Calculated properties

Task: estimate the TPSS result for orthorhombic NbFeIrNi (Pmmm) ((001) plane strained biaxially by -1.5%).
Answer: net magnetic moment 0.40 μB/atom

Task: estimate the r²SCAN+D3(BJ) result for monoclinic NaLiV2Se3S (C2/m).
Answer: calculated smallest direct gap 0.655 eV

Task: estimate the PET-OMat-S (machine-learned potential) result for tetragonal TaCoSi (P-42m).
Answer: shear modulus (Hill average) 80.44 GPa, Young's modulus (Hill average) 210.1 GPa, highest zone-centre vibration of the computed cell 363.4 cm⁻¹, energy relative to the F-43m order 304.2 meV/atom, Poisson's ratio (Hill average) 0.306 and longitudinal speed of sound in a polycrystal 5.436 km/s

Q: What does PBEsol give for triclinic Fe3AlInSi3 (P-1) (+2% biaxial (001) strain at constant perpendicular cell length) (remark: doubtful: two programs disagree under PBEsol)?
A: The energy relative to the unstrained cell is 12.14 meV/atom.

Task: estimate the r2SCAN result for tetragonal SrCaSn2O6 (P4/mmm).
Answer: volume 13.2 Å³/atom

Q: What does GAM give for Ru3Ir2PdNi6 (Pmm2)?
A: The density of states within about 0.4 eV of the Fermi level is 1.667 states/eV per atom.

Q: What does HSE06+D3 give for orthorhombic carbon disulfide (CS2) (Cmce) (remark: doubtful: two programs disagree under rVV10)?
A: The lattice constant c is 9.629 Å.
In the lab, CS2 (Cmce) shows a = 6.344, b = 5.524, c = 8.997 Å (single crystal, 143 K, single-crystal X-ray diffraction, on the paper's own axes).

Q: What does r2SCAN give for tetragonal ZrCu2Ni2In (P-4m2) (at the lattice parameters of YCu2Ni2In)?
A: The mean distance to the nearest neighbour is 2.623 Å and the mean distance from the Zr site to its 16 nearest neighbours is 2.972 Å.

Q: What does HSE06 give for monoclinic ZnCdSbN3 (Cm)?
A: The calculated smallest direct gap is 1.043 eV and the median energy of the optical transitions is 5.988 eV.

Task: estimate the EAM (force field) result for monoclinic Pt10CuNi (P2/m).
Answer: lowest optical phonon at the zone centre (negative if imaginary) -41.32 cm⁻¹

Task: estimate the MACE-MPA-0 (machine-learned potential) result for rhombohedral Cd2Zn3SSe4 (R3m).
Answer: elastic constant C44 16.59 GPa, Poisson's ratio (Hill average) 0.327, longitudinal speed of sound in a polycrystal 3.916 km/s, transverse speed of sound in a polycrystal 1.984 km/s and elastic Debye temperature 225.0 K

Q: What does PBEsol give for Ca2ZnO3 (Immm) (remark: without LO-TO splitting)?
A: The highest zone-center phonon frequency is 464 cm-1.